{"compound": "CdLaMg₄", "space_group": "P4/mmm", "method": "WC", "min. optical phonon freq. at Γ (imag. as negative) [cm-1]": 68.24}
{"compound": "Al2BP3", "space_group": "I-4m2", "method": "DFT-PBEsol", "formation energy [eV/atom]": -0.3}
{"compound": "KNO₃", "space_group": "R32", "method": "vdW-DF-cx", "remark": "without LO-TO splitting", "ω_max(Γ) [cm-1]": 1331}
{"compound": "Hg₄CdSe₄Te", "space_group": "Imm2", "method": "PET-OMat-S (machine-learned potential)", "formation energy [eV/atom]": -0.3}
{"compound": "LiS₈", "space_group": "C2", "method": "DFT-r2SCAN", "ρ [g/cm3]": 2.216, "average nearest-neighbor distance ⟨d_NN⟩ [Å]": 1.978, "unit cell dimension a [Å]": 10.41, "b-axis length [Å]": 7.444, "c [Å]": 6.270, "conventional unit cell angle β [°]": 125.7}
{"compound": "Sn₂O₃", "space_group": "C2/m", "system": "-1% biaxial strain in the (001) plane", "method": "HSE06+D3(BJ)", "V/N [Å^3/atom]": 15}
{"compound": "Al₃Ir₂Ca", "space_group": "P4/mmm", "method": "HISS", "min. optical phonon freq. at Γ (imag. as negative) [cm-1]": 82.06}
{"compound": "Al₂ZnO₄ spinel", "space_group": "Fd-3m", "system": "-1.5% uniaxial strain along [111]", "method": "DFT-PBEsol", "remark": "without LO-TO splitting", "ω_max(Γ) [cm-1]": 759, "experiment": "unstrained Al2ZnO4 (Fd-3m): highest zone-centre phonon 758 cm⁻¹ (single crystal, Raman)"}
{"compound": "AuLuGe", "space_group": "P6₃mc", "method": "DFT-PBEsol", "unit cell dimension a [Å]": 4.381, "c [Å]": 7.023, "ρ [g/cm3]": 12.65, "average nearest-neighbor distance ⟨d_NN⟩ [Å]": 2.706, "minimum first-shell distance around Lu [Å]": 2.900, "first-shell Lu bond distance (max.) [Å]": 3.512, "experiment": "a = 4.378, c = 7.114 Å (diffraction)"}
{"compound": "ScOBr", "space_group": "Imma", "method": "DD-r²SCANH", "calculated E_g (direct) [eV]": 6.227}
{"compound": "AlAuZr", "space_group": "P6₃/mmc", "method": "DFT-r2SCAN", "V/N [Å^3/atom]": 18}
{"compound": "SnPt₂MgSr", "space_group": "I-4m2", "method": "DFT-PBEsol", "room-temperature resistivity [μΩ cm]": 14}
{"compound": "Ca4Cu4As2BiSb", "space_group": "Imm2", "method": "optB88-vdW", "remark": "doubtful: the cell and its end members may not have kept one structure", "ΔH_mix relative to Ca₂Cu₂AsSb (P-6m2) and Ca₂Cu₂AsBi (P-6m2) [meV/atom]": -0.359}
{"compound": "Ge₅Se₄Te", "space_group": "Immm", "method": "DFT-PBEsol", "ρ [g/cm3]": 5.992, "average nearest-neighbor distance ⟨d_NN⟩ [Å]": 2.787, "unit cell dimension a [Å]": 3.982, "b-axis length [Å]": 5.646, "c [Å]": 19.89, "average distance from the Ge site to its 6 nearest neighbors [Å]": 2.818}
{"compound": "Cu4Ag4Ge", "space_group": "I4/mmm", "method": "DFT-HSE06", "remark": "doubtful", "average DOS within approximately ±0.2 eV of the Fermi level [states/eV per atom]": 0.203}
{"compound": "SrCa3Rh6Mg2", "space_group": "R3m", "method": "DFT-PBEsol", "v_t (polycrystal) [km/s]": 2.228, "Debye temperature (elastic) [K]": 281.9}
{"compound": "SnCa₃F₂", "space_group": "Cmcm", "method": "DFT-HSE06", "calculated E_g (direct) [eV]": 1.488}
{"compound": "CaAu", "space_group": "Cmcm", "method": "DFT-PBEsol", "remark": "doubtful", "average Fermi velocity [10⁵ m/s]": 5.161}
{"compound": "ZnCu₂I₃Cl", "space_group": "Cm", "method": "GFN1-xTB (tight binding)", "longitudinal sound velocity v_l (polycrystalline) [km/s]": 3.210, "v_t (polycrystal) [km/s]": 1.669, "Debye temperature (elastic) [K]": 177.9}
{"compound": "PbPdF₆", "space_group": "R-3", "system": "+2% biaxial strain in the (0001) plane, other dimensions held", "method": "evGW0@r²SCAN", "calculated E_g (direct) [eV]": 5.393}
{"compound": "AlGa₄P₂Sb₃", "space_group": "R3m", "method": "DFT (LDA)", "V/N [Å^3/atom]": 25}
{"compound": "VCdInBr₆", "space_group": "P312", "method": "PBEsol+DMFT", "calculated band-gap energy [eV]": 0.0}
{"compound": "CdCa₂IBr₅", "space_group": "Cm", "method": "r²SCAN+D3(BJ)", "unit cell dimension a [Å]": 14.62, "b-axis length [Å]": 4.185, "c [Å]": 9.860, "ρ [g/cm3]": 4.063, "average nearest-neighbor distance ⟨d_NN⟩ [Å]": 2.866, "conventional unit cell angle β [°]": 103.1}
{"compound": "HgAgCuSiTe₄", "space_group": "I-4", "method": "DFT-r2SCAN", "calculated band-gap energy [eV]": 0.2}
{"compound": "RbIBr₂", "space_group": "P6₃/mmc", "method": "DFT-r2SCAN", "harmonic mean of the directional hole effective masses [m₀]": 2.110}
{"compound": "Li4HF3", "space_group": "Pm-3m", "method": "DFT-HSE06", "single-crystal elastic constant C44 [GPa]": 61.75, "VRH Poisson's ratio": 0.192, "longitudinal sound velocity v_l (polycrystalline) [km/s]": 7.616, "v_t (polycrystal) [km/s]": 4.702, "Debye temperature (elastic) [K]": 769.8}
{"compound": "PdSrTe", "space_group": "P-6m2", "method": "vdW-DF3-opt1", "V/N [Å^3/atom]": 26}
{"compound": "Li₆S₂Se", "space_group": "I4/mmm", "method": "DFT-HSE06", "calculated E_g (direct) [eV]": 4.378}
{"compound": "TiNb2Mo", "space_group": "F-43m", "method": "PET-OMat-S (machine-learned potential)", "V/N [Å^3/atom]": 17}
{"compound": "Ga₂RhRu", "space_group": "P4/mmm", "method": "BEEF-vdW", "Debye temperature (elastic) [K]": 401.7}
{"compound": "CdB₂SiO₆", "space_group": "R-3", "method": "DFT-PBEsol", "effective mass of electrons [m₀]": 0.57}
{"compound": "NbGaO₄", "space_group": "I-4", "system": "-1% uniaxial strain along [110]", "method": "DFT-HSE06", "calculated band-gap energy [eV]": 6.6}